Simulation summary

Crystal; Symmetry; Method; Result; lab value
HfZrO4; I41md; r²SCAN shifted to the HSE06 gap; "static index of refraction (electronic only) 2.13; clamped-ion dielectric permittivity ε(∞) 4.54; refractive index at 589 nm 2.17; static electronic birefringence 0.096; birefringence Δn at 589 nm 0.103; Abbe no. 45"; -
BiSr2H; P4/nmm, #129; r²SCAN shifted to the HSE06 gap with spin–orbit coupling; "static index of refraction (electronic only) 2.94; clamped-ion dielectric permittivity ε(∞) 8.65; refractive index at 589 nm 3.80; static electronic birefringence 0.041; birefringence Δn at 589 nm 0.071; E_onset (direct absorption, α = 1/μm) 1.25 eV"; -
SOF9As; Pnma, #62; r²SCAN+rVV10 shifted to the HSE06 gap; "static index of refraction (electronic only) 1.42; clamped-ion dielectric permittivity ε(∞) 2.01; refractive index at 589 nm 1.42; static electronic birefringence 0.021; birefringence Δn at 589 nm 0.021; Abbe no. 100"; -
YBiP2O8; I-4m2, #119; r²SCAN shifted to the HSE06 gap; "static index of refraction (electronic only) 1.85; clamped-ion dielectric permittivity ε(∞) 3.43; refractive index at 589 nm 1.88; static electronic birefringence 0.083; birefringence Δn at 589 nm 0.085; Abbe no. 46"; -
M′-TaNdO4; -; r²SCAN shifted to the HSE06 gap; "static index of refraction (electronic only) 2.04; clamped-ion dielectric permittivity ε(∞) 4.14; refractive index at 589 nm 2.07; static electronic birefringence 0.122; birefringence Δn at 589 nm 0.133; Abbe no. 42"; TaNdO4 (M-type fergusonite, I2/a, C2/c): electronic permittivity 4.57 (ceramic, 300 K, infrared reflectivity fit)
Cu2Mn3VP6O24; P1, #1; r²SCAN+U shifted to the HSE06 gap; "static index of refraction (electronic only) 1.92; clamped-ion dielectric permittivity ε(∞) 3.70; refractive index at 589 nm 2.04; static electronic birefringence 0.111; birefringence Δn at 589 nm 0.124; E_onset (direct absorption, α = 1/μm) 2.41 eV"; -
Zr2ON2; P1, #1; r²SCAN shifted to the HSE06 gap; "static index of refraction (electronic only) 2.57; clamped-ion dielectric permittivity ε(∞) 6.59; refractive index at 589 nm 2.70; static electronic birefringence 0.037; birefringence Δn at 589 nm 0.048; Abbe no. 16"; -
BeKRbH4; Cmcm, #63; r²SCAN shifted to the HSE06 gap; "static index of refraction (electronic only) 1.60; clamped-ion dielectric permittivity ε(∞) 2.55; refractive index at 589 nm 1.63; static electronic birefringence 0.010; birefringence Δn at 589 nm 0.013; Abbe no. 30"; -
Pb3RbCl7; C2/m, #12; r²SCAN shifted to the HSE06 gap with spin–orbit coupling; "static index of refraction (electronic only) 2.06; clamped-ion dielectric permittivity ε(∞) 4.26; refractive index at 589 nm 2.16; static electronic birefringence 0.105; birefringence Δn at 589 nm 0.137; Abbe no. 14"; -
LaCuMg2S4; Cmcm; r²SCAN shifted to the HSE06 gap; "static index of refraction (electronic only) 2.50; clamped-ion dielectric permittivity ε(∞) 6.26; refractive index at 589 nm 2.67; static electronic birefringence 0.121; birefringence Δn at 589 nm 0.167; E_onset (direct absorption, α = 1/μm) 2.63 eV"; -
Bi2BaB4O10; P2_1/c, #14; r²SCAN shifted to the HSE06 gap with spin–orbit coupling; "static index of refraction (electronic only) 1.98; clamped-ion dielectric permittivity ε(∞) 3.93; refractive index at 589 nm 2.03; static electronic birefringence 0.051; birefringence Δn at 589 nm 0.060; Abbe no. 28"; -
BiCl; C2/m; r²SCAN+rVV10 shifted to the HSE06 gap; "static index of refraction (electronic only) 2.94; clamped-ion dielectric permittivity ε(∞) 8.61; refractive index at 589 nm 3.41; static electronic birefringence 0.422; birefringence Δn at 589 nm 1.484; E_onset (direct absorption, α = 1/μm) 1.11 eV"; -